Simulation summary

At the PBEsol level, the (112̄0) surface plane of HfLaSbO₆ in P312, No. 149 (10.8 Å film) shows an ionization potential of 6.8 eV.

According to SCAN+rVV10, the (0001) surface plane of In₆PtSr₂ in P3̄m1, No. 164 (12.6 Å film) has a work function of 4.4 eV.

According to r²SCAN, the (100) surface of Ni4Al in Imma (7.6 Å film) (remark: doubtful) has a surface energy of 2.2 J/m2.

According to MACE-MPA-0 (machine-learned potential), MgVGe in P4/nmm has a bulk modulus of 76 GPa.

According to r²SCAN, WRh3 in P63/mmc has a volume of 14 Å³/atom. In the lab, WRh3 (P63/mmc) shows a volume of 14.00 Å³/atom (diffraction).

At the optPBE-vdW level, Ge_Co⁰ in CoMnTiGe in F4̄3m, No. 216 (32-atom cell, from the pure elements) (remark: doubtful: it includes the strain energy of another functional's geometry) shows a formation energy of 3.3 eV.

At the r²SCAN level, In substituting for Ga in Sr2RuGa6 in P-3 (1 in 18) shows a substitution energy of 0.2 eV.

According to HSE06, the (112̄0) surface plane of Al₂MoZr₃N₂ in P3m1, No. 156 (4.8 Å film) has a theoretical band gap of 0.0 eV.

At the r²SCAN level, IrAsTe in P2₁/c, No. 14 shows an electron effective mass of 0.46 m_e.

At the vdW-DF-C09 level, Bi substituting for Se (site 4 of 4) in In3Ga5Se4S4 in P3m1 (1 in 12) shows a theoretical gap between filled and empty levels of 0.000 eV.

According to r²SCAN, the (100) surface plane of Al₂In₃N₂P₃ in Imm2, No. 44 (3.8 Å film) has an ionization potential of 5.3 eV.

At the PET-OMAD-S (machine-learned potential) level, Zr₄AsN₃ in Pm3̄m, No. 221 shows a shear modulus (Hill average) of 103.0 GPa, a Young's modulus (Hill average) of 261.6 GPa, a highest zone-centre vibration of the computed cell of 447.6 cm⁻¹, a Poisson's ratio (Hill average) of 0.270, a longitudinal speed of sound in a polycrystal of 6.773 km/s and a transverse speed of sound in a polycrystal of 3.802 km/s.

According to r²SCAN, Al₃N₂As in Cmc2₁, No. 36 has a formation energy of -1.1 eV/atom.

At the BEEF-vdW level, the (101̄0) surface plane of Sn₃Co₂RuSc₃ in P6̄2m, No. 189 (6.4 Å film) (remark: doubtful: it includes the strain energy of another functional's geometry) shows a surface energy of 1.5 J/m2.

At the HSE06 level, ordered Cs₀.₄Li₀.₆Br in C2/m, No. 12 shows a lattice constant a of 15.78 Å, a lattice constant b of 4.394 Å and a lattice constant c of 10.16 Å.

At the r²SCAN level, ordered Mg₀.₂₅Cd₀.₇₅Se₀.₅Te₀.₅ in Amm2, No. 38 shows a lattice constant a of 4.477 Å, a lattice constant b of 8.936 Å and a lattice constant c of 12.56 Å.

At the LAK level, Ru_Si in chalcopyrite MgSiP₂ (1 in 10) shows a theoretical widest gap near the Fermi level of 1.038 eV and a theoretical gap between filled and empty levels of 1.038 eV. Experimentally, undoped MgSiP2 (chalcopyrite, I-42d) has a band gap of 2.34 eV (UV-vis-NIR transmittance).

According to OFR2, Liᵢ⁰ in Al₂In₃NP₄ in Cm, No. 8 (30-atom cell, from the pure elements) (remark: doubtful: it includes the strain energy of another functional's geometry) has a formation energy of -0.1 eV.

According to PBEsol, the (112̄0) surface plane of MnSc₂MgO₆ in R3̄, No. 148 (10.5 Å film) has a magnetic moment of 0.3 μB/atom.

According to r²SCAN+rVV10, P substituting for Se in MgCdSe2 in P-4m2 (1 in 16) has a net spin moment of the cell of 1 μB and a largest spin moment on one atom of 0.293 μB.

According to r²SCAN, a neutral Pt vacancy in TiPtAl in P63/mmc (36-atom cell) has a density of states within about 0.4 eV of the Fermi level of 0.702 states/eV per atom.

At the r²SCAN+SOC level, a free-standing 2D crystal of Nb₂HfSe₆ in C2/m, No. 12 (1 layer) (remark: doubtful: it includes the strain energy of another functional's geometry) shows a formation energy of -1.1 eV/atom.

According to OFR2, Li_Ru⁰ in RuSr₂LiO₆ in Fm3̄m, No. 225 (40-atom cell) has a density of states within about 0.4 eV of the Fermi level of 0.651 states/eV per atom.

According to r²SCAN, Se_O (site 2 of 3) in Li₂CsH₃O₃ in P2₁/m, No. 11 (1 in 12) has a lattice constant b of 5.466 Å, a lattice constant c of 6.639 Å, a mean distance from the doped site to its nearest neighbour of 2.214 Å and a change in volume per atom of 8.647 %.

According to HSE06, Mg3Lu2ScN3O3 in C2/m has a bulk modulus of 175 GPa.

At the HSE06 level, the (101̄1) surface plane of Ca₃N₂ in P3̄m1, No. 164 (14.8 Å film) shows a mean distance to the nearest neighbour of 2.380 Å, a distance between the film's outermost nuclei of 13.98 Å and a shortest distance between two atoms of 2.283 Å.

At the r²SCAN+D3(BJ) level, the (100) surface plane of Rh2O3(II)-type Ga₂O₃ (7.4 Å film) shows a surface energy of 1.6 J/m2.

According to PBEsol, the (110) surface plane of MnP-type IrSi (7.0 Å film) has a surface energy of 2.3 J/m2.

At the SG4 level, Br substituting for Te in a sheet of ZrTe (1 in 18) (remark: doubtful: it includes the strain energy of another functional's geometry) shows a substitution energy of 0.6 eV.

At the MACE-MPA-0 (machine-learned potential) level, Ti₂Ca₂S₅O in Fmm2, No. 42 shows a volume of 19 Å³/atom.

At the EAM (force field) level, MoTi in Pm3̄m, No. 221 shows a volume of 16 Å³/atom.

According to r²SCAN, ZnPd₁₄Sc in P4/mmm, No. 123 has a lattice constant a of 5.532 Å and a lattice constant c of 7.846 Å.